Calculated properties

Task: estimate the PET-MAD-S 1.6 (machine-learned potential) result for InPS$_2$Se$_2$ in C2.
Answer: V/N 27.0 Å³ per atom

Task: estimate the PBEsol result for Sc7SnGeTe2 in Cm.
Answer: V/N 22.5 Å³ per atom

Q: What does HSE06 give for Zr$_4$Ti$_3$SnO$_{16}$ in Pmm2?
A: The V/N is 11.8 Å³ per atom.

Task: estimate the r²SCAN result for LuScMn2Ru2Si4 in C222.
Answer: V/N 15.6 Å³ per atom

Q: What does HSE03 give for Zr$_2$NiPt in Pmc2$_1$?
A: The V/N is 17.9 Å³ per atom.

Task: estimate the r²SCAN result for W3IrPtAl3 in P3.
Answer: V/N 15.1 Å³ per atom

Q: What does r²SCAN give for BaSnNb2O8 in C2/m?
A: The V/N is 17.3 Å³ per atom.

Q: What does r²SCAN give for Hf3Zr5C2N2 in C2?
A: The V/N is 16.6 Å³ per atom.

Q: What does SevenNet-l3i5+D3(BJ) (machine-learned potential) give for RbLi₂AsCl₆ in R3̄?
A: The V/N is 26.6 Å³ per atom.

Q: What does r²SCAN give for GdNbO4 in I41/a?
A: The V/N is 12.8 Å³ per atom.

Q: What does HSE06 give for ordered Sn$_{0.5}$Ge$_{0.5}$ in P2$_1$?
A: The V/N is 25.7 Å³ per atom.

Q: What does r²SCAN give for Ag$_3$RhPt$_5$ in Fmm2?
A: The V/N is 15.7 Å³ per atom.

Task: estimate the r2SCAN+D3(BJ)-ATM+SOC result for In$_2$Al in C2/c.
Answer: V/N 22.9 Å³ per atom

Q: What does PBEsol give for LaIr4B4 in P42/n?
A: The V/N is 12.9 Å³ per atom.
As measured, it has a volume of 12.99 Å³/atom (diffraction).

Q: What does r²SCAN give for α-Rb2Te in Pnma?
A: The V/N is 46.6 Å³ per atom.

Task: estimate the SevenNet-l3i5 (machine-learned potential) result for MgO in Fm-3m.
Answer: V/N 9.6 Å³ per atom
In experiments on MgO (Fm-3m), the volume is 9.34 Å³/atom (300 K, diffraction).

Q: What does rev-vdW-DF2 give for vacancy-ordered double perovskite Rb2SnBr6 in Fm-3m?
A: The V/N is 34.0 Å³ per atom.

Q: What does PBEsol give for ScAu$_3$ in Pmmn?
A: The V/N is 17.4 Å³ per atom.

Task: estimate the PET-OMAD-S (machine-learned potential) result for InAlGaP$_3$ in Cm.
Answer: V/N 22.0 Å³ per atom

Q: What does r²SCAN give for VNiPtSi3 in I212121?
A: The V/N is 14.7 Å³ per atom.

Q: What does PBEsol give for Co$_3$Ga$_4$ in R$\bar{3}$m?
A: The V/N is 12.7 Å³ per atom.

Task: estimate the r2SCAN+SOC result for AgAl$_5$ in P$\bar{3}$m1.
Answer: V/N 16.1 Å³ per atom

Q: What does PET-MAD-S 1.6 (machine-learned potential) give for Ti$_3$S in Cmcm?
A: The V/N is 15.1 Å³ per atom.

Task: estimate the LAK result for cubic niobium-tin.
Answer: V/N 19.5 Å³ per atom
In experiments on it, the volume is 18.42 Å³/atom (diffraction).